## AlGaIn₃N₅ (Cm)
PBE results
remark: doubtful
mh* (harmonic average over directions): 0.140 m_e

## half-Heusler CoMnSb
CHGNet 0.3.0 (machine-learned potential) results
bulk modulus B: 104 GPa

## C₂SiTi (P6₃mc)
PET-OMat-S (machine-learned potential) results
remark: without LO-TO splitting
ω_max(Γ): 780 cm-1

## rutile TiO2 (P42/mnm), at 6 GPa
GW (G0W0@PBE) results
theoretical band-gap energy: 3.15 eV
expt.: TiO2 (rutile, P42/mnm) at ambient pressure: band gap 3.05 eV

## O₅TaV (I4mm), under 10 GPa
PET-OMat-S+D3(BJ) (machine-learned potential) results
volume: 16.0 Å³/atom
expt.: O5TaV (Pnma) at ambient pressure: volume 16.19 Å³/atom (diffraction)

## Al₇Co₂Cu₄Ni₂ (P3m1)
MACE-MPA-0 (machine-learned potential) results
Voigt–Reuss–Hill shear modulus: 48.93 GPa
isotropic Young's modulus in the Voigt–Reuss–Hill (VRH) scheme: 129.4 GPa
elastic stiffness constant C11: 188.7 GPa
elastic stiffness constant C12: 102.2 GPa
elastic stiffness constant C13: 65.54 GPa
elastic stiffness constant C33: 248.2 GPa

## Ga₄InN₆Y (Cm), +2.4% (010) biaxial strain
PBE results
distance from yttrium to the furthest atom in its first coordination sphere: 2.338 Å
lattice strain perpendicular to the (010) planes: -1.808 %

## Cl₉CsW₃ (P3̄), -0.8% (0001) biaxial strain
PBEsol results
volume: 25.9 Å³/atom

## ordered SnS₀.₅Te₀.₅ (Pm)
LDA results
volume: 28.3 Å³/atom

## CSiTa₂ (Pmm2)
PBE results
theoretical band-gap energy: 0.00 eV

## MgN₂Si (P6̄m2)
WC results
DOS near EF (about ±0.2 eV): 0.603 states/eV per atom
Fermi velocity averaged over the Fermi surface: 2.022 10⁵ m/s

## In3GaN4 (Pm), +2% biaxial strain in the (001) plane
PBE results
volume: 15.3 Å³/atom

## B₂HgLi (P6̄m2), under 6 GPa
PBE+D3 results
volume: 12.2 Å³/atom

## S₂Zr, ultrathin sheet, -1.5% in-plane biaxial strain
LDA results
ionization potential (IP): 6.37 eV

## Ge₃LaV (P6₃/mmc)
MACE-MPA-0 (machine-learned potential) results
volume: 19.2 Å³/atom

## Ba₂CaO₉Zr₃ (P3̄m1)
SevenNet-0 (machine-learned potential) results
formation energy per atom: -3.21 eV per atom

## Fe₈GaNb₃ (P3m1)
PBE results
volume: 12.9 Å³/atom

## wurtzite AlAs (P6₃mc)
LDA results
unit-cell edge length a: 3.975 Å
unit-cell edge length c: 6.538 Å
crystallographic density Dx: 3.782 g/cm³
average nearest-neighbor distance ⟨dNN⟩: 2.438 Å
expt.: AlAs (zincblende, F-43m): density 3.74 g/cm³ (300 K)

## Al₄Ce (I4/mmm)
RPBE results
total magnetic moment per atom: 0.18 μ_B/atom

## ordered Zr₀.₅Ti₀.₅Te₂, ultrathin sheet
PET-OMat-S (machine-learned potential) results
remark: without LO-TO splitting
ω_max(Γ): 239 cm-1

## CGe (Fm3̄m), same cell size and shape as SiC
PET-MAD-S 1.6 (machine-learned potential) results
bulk modulus B: 443 GPa

## Al₅InP₆ (Cm)
LAK results
mh* (harmonic average over directions): 0.400 m_e

## Ge₃Ni₂Pd₂Si (Pm), uniaxial strain ∥ [100]: -1.5%
MACE-MPA-0 (machine-learned potential) results
energy difference ΔE with respect to the unstrained lattice: 0.967 meV/atom
uniaxial stress (tension positive): -1.426 GPa

## vacancy-ordered double perovskite Cl₆K₂Ti, uniaxial strain ∥ [110]: -1.6%
PBEsol results
remark: doubtful
average electron effective mass: 2.03 m_e

## nitratine (NNaO₃) (R3̄c), uniaxial strain ∥ [112̄0]: +1%
PBE results
energy difference ΔE with respect to the unstrained lattice: 0.169 meV/atom
uniaxial stress (tension positive): 0.394 GPa

## ordered Sn₀.₇₅Ge₀.₂₅O₂ (Pmmm), (001) plane strained biaxially by -1.5%, remaining dimensions unchanged
LDA results
theoretical band-gap energy: 0.81 eV

## Cs₂Pt₃S₂Se₂ (Fmm2), uniaxial strain ∥ [100]: -1.5%
PBEsol results
lowest q = 0 optical phonon frequency ν_opt (minus sign if imaginary): 43.89 cm-1

## AlCuO₆Ti₂ (R3), (0001) plane strained biaxially by -2.25%, remaining dimensions unchanged
HSE06 results
theoretical lowest direct band-gap energy E_dir: 2.221 eV

## SbInNi2O6 (R3)
SCAN results
maximum spin magnetic moment on a single atom: 1.626 μ_B
expt.: ordered moment 1.89 μB (trigonal corundum-related Ni3TeO6 type, for Ni, 1.7 K, neutron powder diffraction)

## ordered Sn₀.₁₂₅Si₀.₃₇₅Ge₀.₅ (Amm2)
GFN1-xTB (tight binding) results
volume: 24.1 Å³/atom

## NbMoSe4, sheet, +1.6% biaxial strain in its plane
PET-MAD-S 1.6 (machine-learned potential) results
energy difference ΔE with respect to the unstrained lattice: 5.591 meV/atom
mean normal membrane stress (tension positive): 1.617 N/m

## Ti2VCN2 (P-3m1), +0.8% uniaxial strain along [0001]
optB88-vdW results
remark: doubtful
DOS near EF (about ±0.2 eV): 0.488 states/eV per atom